formula  symmetry  case  theory  result  observed
V2GaC  P6_3/mmc  uniaxially strained by +3.6% along [11-20]  HSE06  calculated E_gap 0.00 eV  -
HfTiOS  P-3m1  -  GGA-PBEsol  electronic density of states near the Fermi level (within about 0.2 eV) 0.579 states/eV per atom; arithmetic mean of the Voigt and Reuss shear moduli 80.89 GPa; Hill-averaged Young's modulus 211.2 GPa; elastic modulus C11 263.6 GPa; elastic modulus C12 128.5 GPa; elastic modulus C13 140.7 GPa  -
ordered Sr0.2Ca0.8S  C2/m  -  HLE16  m_h* (harmonic average over directions) 0.703 m_0  -
AlB2P2As  Imm2  -  MACE-MPA-0 (machine-learned potential)  formation energy from the elements -0.20 eV per atom  -
LaLuS2  P4/mmm  -  MACE-MPA-0 (machine-learned potential)  frequency of the lowest Γ-point optical mode (negative values denote imaginary frequencies) 71.21 1/cm  -
ordered W0.25Mo0.75S2  P-6m2  under +1.12% shear between [1-100] and [0001]  r2SCAN+D3(BJ)  average nearest-neighbour interatomic distance 2.401 angstrom; minimum first-shell distance around S 2.400 angstrom; distance from sulfur to the furthest atom in its first coordination sphere 2.405 angstrom  -
strontium pyrotantalate  C2/m  -  PET-OMAD-S (machine-learned potential)  V/N 17.6 Å³ per atom  Sr2Ta2O7 (Cmc21): volume = 13.84 Å³/atom (diffraction)
8H-SiC  P63mc  at 5 GPa  GFN1-xTB (tight binding)  V/N 11.0 Å³ per atom  SiC (8-layer polytype, P63mc) at ambient pressure: volume = 10.34 Å³/atom (diffraction)
Cu2Ge3S2Se3  R3m  at p = 0.5 GPa  mTASK  electronic density of states near the Fermi level (within about 0.2 eV) 0.454 states/eV per atom  -
InGa5Sb6  P3m1  -  r²SCAN  density 5.534 g/cc; average nearest-neighbour interatomic distance 2.674 angstrom; lattice parameter a 4.369 angstrom; length of lattice vector c 21.68 angstrom; mean distance between the antimony site and the 4 closest atoms 2.688 angstrom  -
CsBaCO3F  P-6m2  -  r²SCAN  CBM effective mass 0.54 m_0  -
rock-salt scandium monosulfide  Fm-3m  uniaxially strained by -1.5% along [001]  GGA-PBEsol  V/N 16.8 Å³ per atom  unstrained ScS (Fm-3m): volume = 17.23 Å³/atom (diffraction)
BaLa2YRu  P4/mmm  -  GGA-PBEsol  V/N 34.5 Å³ per atom  -
BaCaBiTaO6  Cm  same cell size and shape as BaSrBiTaO6  evGW0@PBEsol  calculated E_gap 3.95 eV  -
Ru5IrNi3  P31m  -  r²SCAN  density 12.60 g/cc; average nearest-neighbour interatomic distance 2.585 angstrom; lattice parameter a 4.586 angstrom; length of lattice vector c 6.322 angstrom; mean distance between the ruthenium site and the 12 closest atoms 2.627 angstrom  -
Ga2NP  R3m  -3% isotropic strain within the (0001) plane  HISS  calculated E_gap 0.00 eV  -